Q: What does r²SCAN+rVV10 give for orthorhombic ClO$_3$PbV [Pca2$_1$]?
A: The computed band-gap energy is 1.93 eV.
Measurements on ClO3PbV (Pnma) find a band gap of 2.25 eV (powder, diffuse reflectance).

Q: What does HSE06 give for Na3ScBr6 [P21/c]?
A: The computed band-gap energy is 4.65 eV.

Task: estimate the HSE06 result for hexagonal BaCeN$_2$ [P6$_3$/mmc].
Answer: computed band-gap energy 1.50 eV

Q: What does r2SCAN give for K2LiCuF4 [P4/mmm]?
A: The computed band-gap energy is 2.97 eV.

Task: estimate the r²SCAN+rVV10 result for tetragonal Au$_2$I$_4$Mg [I4$_1$/a].
Answer: computed band-gap energy 2.34 eV

Task: estimate the r2SCAN result for hexagonal Fe$_6$Ga$_3$Ge$_2$Mn$_3$ [P$\bar{6}$m2].
Answer: computed band-gap energy 0.00 eV

Task: estimate the r²SCAN+rVV10 result for beta-Be$_3$N$_2$.
Answer: computed band-gap energy 3.98 eV
In the lab, Be3N2 (Ia-3) shows a band gap of 3.8 eV (film, ellipsometry).

Q: What does r²SCAN+rVV10 give for NbTcO6 [R3]?
A: The computed band-gap energy is 1.83 eV.

Q: What does HSE06 give for orthorhombic Au$_2$BrI [Cmme]?
A: The computed band-gap energy is 2.22 eV.

Task: estimate the r2SCAN result for cubic BePaRh$_3$ [Pm$\bar{3}$m].
Answer: computed band-gap energy 0.00 eV

Q: What does HSE06 give for triclinic BDyO$_3$ [P$\bar{1}$] (remark: 4f levels left out)?
A: The computed band-gap energy is 6.74 eV.

Task: estimate the an optimally tuned hybrid result for orthorhombic Li$_2$O$_5$Si$_2$ [Ccc2].
Answer: computed band-gap energy 9.43 eV

Q: What does HSE06 give for ilmenite-type MgO$_3$Sn [R$\bar{3}$]?
A: The computed band-gap energy is 4.56 eV.
In experiments on MgO3Sn (phase not stated), the optical gap is 3.38 eV (film, direct allowed, spray-deposited from 1:1 Mg:Sn solution, annealed at 500 C, Tauc plot).

Q: What does HSE06 give for monoclinic AlInS$_3$ [C2/m]?
A: The computed band-gap energy is 2.21 eV.

Q: What does r2SCAN give for monoclinic O$_{11}$Ra$_5$Sc$_4$ [Cc]?
A: The computed band-gap energy is 2.41 eV.

Task: estimate the HSE06 result for CsInZr2O6 [P-31m].
Answer: computed band-gap energy 5.44 eV

Task: estimate the HSE06 result for orthorhombic O$_2$Sn [Pnma].
Answer: computed band-gap energy 3.26 eV
Experimentally, O2Sn (P42/mnm) has a band gap of 3.59 eV.

Task: estimate the HSE06 result for rhombohedral AgF$_2$K [R$\bar{3}$m].
Answer: computed band-gap energy 3.74 eV

Task: estimate the r2SCAN result for rhombohedral GaInO$_6$Pr$_2$ [R$\bar{3}$] (remark: 4f levels left out).
Answer: computed band-gap energy 4.00 eV

Task: estimate the r²SCAN+rVV10 result for LaCI [C2/m].
Answer: computed band-gap energy 0.00 eV
Experimentally, LaCI (C2/m) has a band gap of 0 eV (a metal, no gap).

Q: What does DD-r²SCANH with spin-orbit coupling give for tetragonal Cs$_2$F$_4$Pd [I4/mmm]?
A: The computed band-gap energy is 7.97 eV.

Task: estimate the HSE06 result for triclinic OsP$_4$Si$_4$ [P1].
Answer: computed band-gap energy 2.10 eV

Q: What does HSE06 give for orthorhombic BrClNb$_2$O$_4$ [Pmn2$_1$]?
A: The computed band-gap energy is 3.09 eV.

Task: estimate the HSE06 result for SrS2 [I4/mcm].
Answer: computed band-gap energy 2.35 eV
Experimentally, SrS2 (C2/c) has a band gap of 2.47 eV (nanostructure, diffuse reflectance).

Q: What does HSE06 give for cubic Li$_3$SbSe$_4$ [P$\bar{4}$3m]?
A: The computed band-gap energy is 2.70 eV.

Task: estimate the HSE06 result for hexagonal K$_2$LiP [P6$_3$/mmc].
Answer: computed band-gap energy 1.36 eV

Q: What does HSE06 give for wurtzite TeZn [P6$_3$mc]?
A: The computed band-gap energy is 2.33 eV.
As measured, TeZn (P63mc) has a band gap of 2.3 eV (nanostructure, micro-photoluminescence of single nanowires at room temperature).

Q: What does HSE06 give for monoclinic ClLiO$_3$ [C2/m]?
A: The computed band-gap energy is 7.24 eV.

Task: estimate the HSE06 result for tetragonal AlLiO$_2$ [I4$_1$/amd].
Answer: computed band-gap energy 8.11 eV

Q: What does r²SCAN+rVV10 give for cubic ClTl [Pm$\bar{3}$m]?
A: The computed band-gap energy is 2.36 eV.
In experiments on it, the band gap is 3.22 eV (indirect).

Q: What does HSE06 give for wurtzite CdSe [P6$_3$mc]?
A: The computed band-gap energy is 1.54 eV.
As measured, CdSe (P63mc) has a band gap of 1.7 eV (bulk).

Q: What does an optimally tuned hybrid with spin-orbit coupling give for rhombohedral ClOTl [R$\bar{3}$m]?
A: The computed band-gap energy is 2.52 eV.